Simulation summary

We ran PBE+D3 on RbH3Se2O6 (P212121) and found that its cell parameter a is 5.953 Å, its unit-cell parameter b is 6.300 Å and its length of lattice vector c is 17.872 Å. When it is measured, a = 5.899, b = 6.243, c = 17.909 Å (diffraction, on the paper's own axes).
When wurtzite CdSe (P63mc) is calculated with vdW-DF2, the enthalpy of formation is -0.61 eV per atom. As measured, CdSe (P63mc) has a formation enthalpy of -142 kJ/mol (α, 298.15 K, third-law evaluation of vapour pressures, Knudsen torsion effusion).